First-principles data

When Hf1 O6 Sn2 Zr1 [#123] is calculated with HSEsol, the calculated lowest direct band-gap energy E_dir is 2.623 eV.
We ran GGA-PBEsol on Al1 Ga1 In1 N3 [#8] (remark: doubtful) and found that its average electronic part of the relative permittivity is 6.197 and its polarization-averaged long-wavelength refractive index is 2.489.
When Ga1 In1 O3 [#8] is calculated with GGA-PBE, the a-axis lattice constant is 12.88 Å, the unit-cell parameter b is 3.272 Å, the lattice parameter c is 6.133 Å, the ρ_calc is 6.092 g/cm3, the average nearest-neighbor distance is 1.963 Å and the cell angle beta (conventional cell) is 101.3 degrees.
We ran GGA-PBE on Cu2 In1 S4 Sc1 [#82] (biaxially strained by +1.5% in the (100) plane) and found that its calculated lowest direct band-gap energy E_dir is 1.244 eV.
We ran PET-OMat-S (machine-learned potential) on Ga1 In3 P4 [#215] (-3.6% axial strain along [110] at fixed cross-section) and found that its minimum optical phonon frequency ω_min at the Γ point (imaginary modes negative) is 60.36 1/cm.
Experimentally, LaFeO3 (orthorhombic perovskite, Pnma) has a saturation moment per atom of 0.0088 μB (single crystal, in a saturating field, weak ferromagnetic moment of canted antiferromagnet, bulk). When lanthanum ferrite (LaFeO3) [#221] is calculated with GGA-PBEsol, the total magnetic moment per atom is 0.57 μB/atom.
We ran MACE-MPA-0 (machine-learned potential) on C2 N2 Nb3 Zr1 [#6] (remark: without LO-TO splitting) and found that its ω_max(Γ) is 528 1/cm.
When Ga7 In1 S1 Se7 [#156] is calculated with PBE+D3(BJ), the a-axis lattice constant is 3.788 Å, the lattice parameter c is 32.02 Å, the ρ_calc is 4.956 g/cm3, the average nearest-neighbor distance is 2.476 Å, the shortest Se nearest-neighbour distance is 2.484 Å and the longest Se bond length in the first coordination shell is 2.488 Å.
When Cd4 Se3 Te1 [#215] is calculated with PBEsol+D3, the bulk modulus B_0 is 58 GPa.
We ran GGA-PBE on Al4 Ba1 Ge4 Zr1 [#10] (biaxially strained by -1.5% in the (001) plane) and found that its longest Ba bond length in the first coordination shell is 3.695 Å and its strain along the (001) plane normal is 1.915 %.
When Al1 As1 O3 [#160] (pressurized to 1.5 GPa) is calculated with PBEsol+D3(BJ), the reciprocal of the direction-averaged inverse hole effective mass is 1.335 mₑ.
When Nb1 O6 Sr2 Ti1 [#123] is calculated with GGA-PBEsol, the D(E) averaged from about 0.2 eV below to about 0.2 eV above E_F is 0.199 states/eV per atom.
We ran PET-OMat-S (machine-learned potential) on FePtPd6 [Cmcm] and found that its minimum optical phonon frequency ω_min at the Γ point (imaginary modes negative) is 60.91 1/cm.
Experimentally, ScPb2TaO6 (Fm-3m) has a = 8.136 Å (powder X-ray diffraction). We ran GGA-PBE on cubic ScPb2TaO6 [#225] and found that its a-axis lattice constant is 8.195 Å, its ρ_calc is 8.886 g/cm3 and its average nearest-neighbor distance is 2.188 Å.
When Hf1 Re2 [#194] (biaxially strained by +1.5% in the (0001) plane) is calculated with r2SCAN meta-GGA (remark: without LO-TO splitting), the ω_max(Γ) is 236 1/cm.
When Mg4Te3Se [P-43m] is calculated with GGA-PBEsol, the ρ_calc is 3.690 g/cm3, the average nearest-neighbor distance is 2.673 Å, the a-axis lattice constant is 6.313 Å and the mean distance between the magnesium site and the 4 closest atoms is 2.735 Å.
When Fe1 Mn1 Na1 O4 [#74] (+1.5% axial strain in the [001] direction) is calculated with GGA-PBEsol, the D(E) averaged from about 0.4 eV below to about 0.4 eV above E_F is 0.346 states/eV per atom, the spin polarisation in the vicinity of the Fermi level is -10.70 % and the maximum local spin moment is 3.821 Bohr magnetons.
When Li2 Nb1 O6 Ta1 [#146] (+4.5% axial strain in the [1-100] direction) is calculated with GGA-PBEsol, the lattice parameter c is 13.66 Å, the ρ_calc is 5.904 g/cm3, the average nearest-neighbor distance is 1.931 Å, the shortest Li nearest-neighbour distance is 2.041 Å, the longest Li bond length in the first coordination shell is 2.362 Å and the average strain perpendicular to the loading direction is -0.876 %.
We ran PBE+D4 on Cd2 Se1 Te1 [#115] (remark: without LO-TO splitting) and found that its ω_max(Γ) is 171 1/cm.
When unstrained MoN (hexagonal, P63mc) is measured, a = 5.725, c = 5.608 Å (superstructure cell with doubled axes). When unstrained MoN (phase not stated) is measured, the density is 9180 kg/m³. When delta-MoN [P63mc] (-3% biaxial strain in the (0001) plane) is calculated with GGA-PBEsol, the a-axis lattice constant is 5.511 Å, the lattice parameter c is 5.732 Å, the ρ_calc is 9.689 g/cm3, the average nearest-neighbor distance is 2.122 Å, the shortest N nearest-neighbour distance is 2.111 Å and the longest N bond length in the first coordination shell is 2.173 Å.
We ran GGA-PBEsol on Mg1 Se2 Zn1 [#115] (biaxially strained by +1% in the (100) plane) and found that its reciprocal of the direction-averaged inverse hole effective mass is 0.330 mₑ.
We ran r²SCAN+rVV10 on anatase-type zirconia [#141] (remark: doubtful: it includes the strain energy of another functional's geometry) and found that its energy relative to the fluorite phase is 30.74 meV/atom.
We ran GGA-PBEsol on Y2 Zn17 [#166] (+2.4% axial strain along [0001] at fixed cross-section) and found that its average nearest-neighbor distance is 2.611 Å, its shortest Y nearest-neighbour distance is 3.099 Å and its longest Y bond length in the first coordination shell is 3.430 Å.
We ran GGA-PBEsol on Cu4 Ge1 Hg1 Zr4 [#65] (biaxially strained by -0.5% in the (010) plane) and found that its atomic volume is 16.6 A^3/atom.